First-principles data

## zinc-blende BeSe, Te on the Se site (TeSe), site fraction 1/27
HSE06 results
calculated largest gap near EF: 3.439 eV
calculated occupied-unoccupied gap: 3.439 eV
observed: undoped BeSe (F-43m): band gap = 4.0 eV

## Ti₃GeO₈ in Pm, neutral O monovacancy (VO) (site 4 of 8), 24-atom supercell
PBEsol results
calculated largest gap near EF: 2.085 eV
calculated occupied-unoccupied gap: 2.085 eV

## Ga₂ZnS₄, free-standing 2D crystal
PBE+D3 results
calculated largest gap near EF: 1.428 eV
calculated occupied-unoccupied gap: 1.428 eV

## In₃P₂As in P3m1, neutral As monovacancy (VAs), 24-atom supercell
HSE06 results
calculated largest gap near EF: 0.466 eV
calculated occupied-unoccupied gap: 0.000 eV

## AlBN2 in Cm
HSE06@PBE results
calculated largest gap near EF: 3.140 eV
calculated occupied-unoccupied gap: 3.140 eV

## GeSi₅ in P2/m, neutral H interstitial (Hᵢ), 24-atom supercell
PBE results
calculated largest gap near EF: 0.380 eV
calculated occupied-unoccupied gap: 0.000 eV

## SnGeSiN4 in Pm, neutral Ge-on-Sn antisite (site 1 of 2), 28-atom cell
vdW-DF-cx results
calculated largest gap near EF: 1.742 eV
calculated occupied-unoccupied gap: 1.742 eV

## BiPO₅ in Cc
r2SCAN results
calculated largest gap near EF: 2.623 eV
calculated occupied-unoccupied gap: 2.623 eV

## ordered Sc₀.₅Al₀.₅N in P3m1, S on the N site (SN) (site 3 of 6), site fraction 1/18
HSE03 results
calculated largest gap near EF: 3.223 eV
calculated occupied-unoccupied gap: 0.000 eV
net spin magnetisation per cell: 1 Bohr magnetons
highest spin moment of any atom: 0.182 Bohr magnetons

## ordered MoS₁.₇₅Se₀.₂₅ in P3m1, In on the Mo site (InMo) (site 3 of 4), site fraction 1/16
GFN1-xTB (tight binding) results
remark: doubtful: it relaxed to a cell whose proportions differ from the given one's by over 8%
calculated largest gap near EF: 0.312 eV
calculated occupied-unoccupied gap: 0.000 eV

## ordered Zr₀.₂₅Ti₀.₇₅O₂ in P2, P on the O site (PO) (site 3 of 4), site fraction 1/16
B3LYP results
calculated largest gap near EF: 1.159 eV
calculated occupied-unoccupied gap: 0.948 eV
net spin magnetisation per cell: 1 Bohr magnetons
highest spin moment of any atom: 0.369 Bohr magnetons

## AlGaInN₃ in Cm
PBE results
calculated largest gap near EF: 1.244 eV
calculated occupied-unoccupied gap: 1.244 eV

## WMoS2Se2 in P3m1
PBE+D3(BJ) results
calculated largest gap near EF: 0.607 eV
calculated occupied-unoccupied gap: 0.607 eV
observed: WMoS2Se2 (alloy, P63/mmc): optical gap = 1.74 eV (nanostructure, UV-Vis absorbance)

## zinc-blende ZnS in F-43m, N substituting for S, 1 in 16
LDA results
calculated largest gap near EF: 2.281 eV
calculated occupied-unoccupied gap: 0.000 eV
observed: undoped ZnS (cubic, F-43m): band gap = 3.8 eV (single crystal)

## ordered ZnS₀.₅Se₀.₅ in P6₃mc, N on the S site (NS), site fraction 1/8
PBEsol+D3(BJ) results
calculated largest gap near EF: 1.342 eV
calculated occupied-unoccupied gap: 0.000 eV

## LiH in Fm-3m, Ni on the Li site (NiLi), 3.7% Ni doping
PBE results
remark: doubtful
calculated largest gap near EF: 0.842 eV

## ordered Mg₀.₅Zn₀.₅O in R-3m
PBE0@PBE results
calculated largest gap near EF: 5.203 eV
calculated occupied-unoccupied gap: 5.203 eV
observed: Mg0.5Zn0.5O (alloy, P63mc): band gap = 4.5 eV (film)

## argutite (GeO₂)
PBE results
calculated largest gap near EF: 0.832 eV
calculated occupied-unoccupied gap: 0.832 eV
observed: band gap = 4.6 eV (rutile)

## H₂FeO₂, free-standing 2D crystal
r2SCAN results
remark: doubtful: the moment doesn't fit the electron count, so bands are partly filled on this k-mesh
calculated largest gap near EF: 1.504 eV
calculated occupied-unoccupied gap: 0.000 eV

## Mo2SSeTe2 in P3m1, Ta substituting for Mo (next to 3 S and 3 Te), 1 in 8
r²SCAN+rVV10 results
calculated largest gap near EF: 0.348 eV
calculated occupied-unoccupied gap: 0.000 eV

## NbTaO₅ in Pm, neutral Ta monovacancy (VTa), 28-atom supercell
LDA results
remark: doubtful: the moment doesn't fit the electron count, so bands are partly filled on this k-mesh
calculated largest gap near EF: 1.372 eV
calculated occupied-unoccupied gap: 0.000 eV

## Al₃PAs₂ in P3m1, neutral P monovacancy (VP), 24-atom supercell
HSE06+D3(BJ) results
remark: doubtful
calculated largest gap near EF: 0.624 eV
net spin magnetisation per cell: 0.500 Bohr magnetons
highest spin moment of any atom: 0.036 Bohr magnetons

## GeSi₂O₆ in C2, neutral Cu interstitial (Cuᵢ), 36-atom supercell
r2SCAN results
calculated largest gap near EF: 1.622 eV
calculated occupied-unoccupied gap: 0.885 eV

## SnGe2SiO8 in Cmm2, neutral O vacancy (next to 2 Ge and 1 Si), 24-atom cell
LDA results
calculated largest gap near EF: 1.268 eV
calculated occupied-unoccupied gap: 1.268 eV

## chalcopyrite SnMgAs₂
PBEsol results
calculated largest gap near EF: 0.423 eV
calculated occupied-unoccupied gap: 0.423 eV

## ordered AlAs₀.₅P₀.₅ in P3m1, neutral P monovacancy (VP), 36-atom supercell
PBE results
calculated largest gap near EF: 0.660 eV
calculated occupied-unoccupied gap: 0.000 eV

## SnZrS₂Se₂ in P3m1, neutral Se antisite on the S site (SeS) (next to 3 Zr), 24-atom supercell
HSE06@PBE results
calculated largest gap near EF: 1.117 eV
calculated occupied-unoccupied gap: 1.117 eV

## NaK₂Cl₃ in P-3m1
PBE0@PBE results
calculated largest gap near EF: 7.015 eV
calculated occupied-unoccupied gap: 7.015 eV

## GeSiN₂O in Cm
LDA results
calculated largest gap near EF: 3.190 eV
calculated occupied-unoccupied gap: 3.190 eV

## MoSSe, free-standing 2D crystal
HSE06 results
calculated largest gap near EF: 2.112 eV
calculated occupied-unoccupied gap: 2.112 eV

## ordered Mg₀.₂₅Zn₀.₇₅O in P3m1
HSE06 results
calculated largest gap near EF: 2.913 eV
calculated occupied-unoccupied gap: 2.913 eV
observed: Mg0.25Zn0.75O (alloy, P63mc): band gap = 3.83 eV (film, optical absorption)

## ordered Al₁.₅Ga₀.₅O₃ in R3, Zn on the Ga site (ZnGa), site fraction 1/4
r²SCAN0 results
calculated largest gap near EF: 6.721 eV
calculated occupied-unoccupied gap: 0.000 eV
net spin magnetisation per cell: 1 Bohr magnetons
highest spin moment of any atom: 0.120 Bohr magnetons
observed: Al1.5Ga0.5O3 (alloy, R-3c): band gap = 7.88 eV (film, XPS energy-loss onset)